Calculated properties

MoV4Si3 (space group I4/mcm) by LDA -> volume 12.8 Å³/atom
Al5GaP6 (space group Pmm2, orthorhombic) by RPBE -> volume 21.4 Å³/atom
Ag2BrCl (space group P-4m2, tetragonal) by GFN1-xTB (tight binding) -> volume 29.6 Å³/atom
HZO (space group Pmmn, orthorhombic) by MACE-MPA-0 (machine-learned potential) -> volume 11.5 Å³/atom
V2ZrHfH8 (space group R-3m, rhombohedral) by PET-OMat-S (machine-learned potential) -> volume 7.7 Å³/atom
Ni3Fe2 (space group Immm, orthorhombic) by PET-OMat-S (machine-learned potential) -> volume 11.1 Å³/atom
Y2ZnCu (space group Fm-3m) by PW91 -> volume 21.9 Å³/atom
Al2NiCu5 (space group Pn-3m, cubic) by r2SCAN -> volume 11.9 Å³/atom
Ta2N (space group P-31m) by PBE -> volume 13.5 Å³/atom
Ru2N (space group R-3m, rhombohedral) by PET-MAD-S 1.6 (machine-learned potential) -> volume 10.9 Å³/atom
Bi2Sb2SSe5 (space group Pm, monoclinic) by PET-OMAD-S+D3(BJ) (machine-learned potential) -> volume 25.2 Å³/atom
In2AlSc3N6 (space group Cm, monoclinic) by r2SCAN -> volume 11.4 Å³/atom
SnGeO4 (space group P-421m, tetragonal) by r2SCAN -> volume 10.7 Å³/atom
HfZrS4 (space group P2/m) by PET-OMat-S+D3(BJ) (machine-learned potential) -> volume 21.7 Å³/atom
PbTh (space group R-3m, rhombohedral) by PBEsol -> volume 29.1 Å³/atom; vs experiment: PbTh (I41/amd): volume = 29.15 Å³/atom (diffraction)
AlGaH6 (space group Imma) by r2SCAN -> volume 11.9 Å³/atom